Simulation summary

We ran DFT-PBE on tetragonal LiBeP (lithium beryllium phosphide) in P4/nmm, tetragonal and found that its V/N is 13.0 Å^3/atom. Experimentally, it has a volume of 13.15 Å³/atom (diffraction).
We ran DFT-r2SCAN on hexagonal Li$_4$CoNiN$_2$ (lithium cobalt nickel nitride) in P6/mmm, hexagonal and found that its V/N is 10.8 Å^3/atom.
We ran DFT-PBE on TaNb2Sn in Ama2 and found that its V/N is 18.8 Å^3/atom.
When trigonal Hf$_4$HgF$_2$ (hafnium mercury fluoride) in P-3m1, trigonal is calculated with r²SCAN+rVV10, the V/N is 18.3 Å^3/atom.
We ran r²SCAN+rVV10 on rhombohedral LuCuTe$_2$ (lutetium copper telluride) in R3m, rhombohedral and found that its V/N is 27.7 Å^3/atom.
When orthorhombic Y$_2$MnCrO$_7$ (yttrium manganese chromium oxide) in Imma, orthorhombic is calculated with r²SCAN+U, the V/N is 11.1 Å^3/atom.
When orthorhombic Ba$_2$CdAs$_2$ (barium cadmium arsenide) in Cmc2$_1$, orthorhombic is calculated with r²SCAN+rVV10, the V/N is 32.2 Å^3/atom. In experiments on it, the volume is 32.18 Å³/atom (150 K, diffraction).
We ran DFT-PBE on orthorhombic ClGaTe in Pnnm, orthorhombic and found that its V/N is 33.1 Å^3/atom. Experimentally, ClGaTe (Pnnm) has a volume of 28.80 Å³/atom (diffraction).
We ran r²SCAN+U on monoclinic Li$_7$CuFe$_2$O$_{10}$ (lithium copper iron oxide) in C2, monoclinic and found that its V/N is 8.2 Å^3/atom.
We ran DFT-r2SCAN on hexagonal Fe$_3$Mn$_3$PSi$_2$ in P-62m, hexagonal and found that its V/N is 11.8 Å^3/atom.
When monoclinic BeLiO$_4$P in Pc, monoclinic is calculated with DFT-r2SCAN, the V/N is 9.8 Å^3/atom.
When calcite-type FeBO3 in R-3c is calculated with DFT-PBE, the V/N is 9.2 Å^3/atom. In the lab, it shows a volume of 8.95 Å³/atom (diffraction).
When CdCl2 in R-3m is calculated with vdW-DF3-opt2, the V/N is 24.7 Å^3/atom. In experiments on CdCl2 (R-3m), the volume is 24.94 Å³/atom (diffraction).
When Li9Rh4Cd2In5 in R3m is calculated with r²SCAN+rVV10, the V/N is 16.3 Å^3/atom.
We ran DFT-r2SCAN on AgMgGaF6 in Imma and found that its V/N is 14.6 Å^3/atom.
We ran HSEsol on tetragonal KNaAl$_2$S$_4$ (potassium sodium aluminum sulfide) in I-4, tetragonal and found that its V/N is 23.3 Å^3/atom.
When tetragonal Li$_2$YSi$_2$ (lithium yttrium silicide) in I4/mmm, tetragonal is calculated with DFT-PBE, the V/N is 17.9 Å^3/atom.
We ran r²SCAN+rVV10 on monoclinic As$_2$BaCsP$_5$ in P2$_1$/m, monoclinic (spin polarization neglected) and found that its V/N is 31.7 Å^3/atom.
When triclinic Be$_2$H$_7$O$_8$P$_3$ in P1, triclinic is calculated with DFT-PBE, the V/N is 16.4 Å^3/atom.
We ran r²SCAN+rVV10 on orthorhombic CsAgHgSe$_2$ (cesium silver mercury selenide) in Cmme, orthorhombic and found that its V/N is 28.6 Å^3/atom.
We ran DFT-r2SCAN on hexagonal intermetallic URhIn in P-62m, hexagonal and found that its V/N is 21.3 Å^3/atom.
We ran DFT-r2SCAN on cubic intermetallic MgTi$_2$Tc in Fm-3m, cubic and found that its V/N is 16.2 Å^3/atom.
When monoclinic Li$_3$Co$_2$O$_5$ (lithium cobalt oxide) in C2, monoclinic is calculated with r²SCAN+U, the V/N is 7.9 Å^3/atom.
When Fe3TiO6 in P-1 is calculated with r²SCAN+U, the V/N is 10.9 Å^3/atom.
We ran r²SCAN+rVV10 on orthorhombic TlSrCl$_3$ (thallium strontium chloride) in Pnma, orthorhombic and found that its V/N is 31.2 Å^3/atom.
When tetragonal KSn$_2$Cl$_5$ (potassium tin chloride) in I4/mcm, tetragonal is calculated with DFT-r2SCAN, the V/N is 28.3 Å^3/atom.
We ran DFT-r2SCAN on trigonal RbAg$_3$S$_2$ (rubidium silver sulfide) in P-3m1, trigonal and found that its V/N is 29.0 Å^3/atom. As measured, RbAg3S2 (C2/m) has a volume of 23.08 Å³/atom (diffraction).
When rhombohedral PbMnF$_6$ (lead manganese fluoride) in R-3m, rhombohedral is calculated with r²SCAN+U, the V/N is 23.8 Å^3/atom.
When Ba2AlSi3 in P6/mmm is calculated with DFT-r2SCAN, the V/N is 26.3 Å^3/atom.
When rhombohedral AuGa$_2$HO$_4$ in R-3m, rhombohedral is calculated with DFT-r2SCAN, the V/N is 10.2 Å^3/atom.
When YF3 in Pmmn is calculated with DFT-r2SCAN, the V/N is 11.6 Å^3/atom. In experiments on YF3 (Pnma), the volume is 11.95 Å³/atom (diffraction).
We ran DFT-HSE06 on triclinic Be$_3$ClFH$_4$ in P1, triclinic and found that its V/N is 12.5 Å^3/atom.